As measured, HgGa2S4 (I-4) has a volume of 22.21 Å³/atom (diffraction). When HgGa2S4 (space group Ama2) is calculated with SevenNet-l3i5 (machine-learned potential), the V/N is 23.8 A^3/atom. We ran DFT (PBEsol) on ordered Ga0.5Al0.5As (space group Cm) (+1.6% biaxial strain parallel to (100)) (remark: doubtful) and found that its me* is 0.17 m_0. We ran PBE+U on MnNiF4 (space group P-4m2) and found that its calculated Eg sampled on the k-grid (possibly larger than the full-zone gap, set to 0 when less than 0.1 eV) is 0.12 eV. When WPtPd (space group Imm2) (-2.4% biaxial strain parallel to (001)) is calculated with DFT (PBEsol), the electronic density of states near the Fermi level (within about 0.2 eV) is 0.547 states/eV per atom, the avg. Fermi velocity vF is 5.191 10⁵ m/s, the energy difference ΔE with respect to the unstrained lattice is 32.53 meV per atom and the mean in-plane stress σ∥ (positive = tensile) is -15.18 GPa.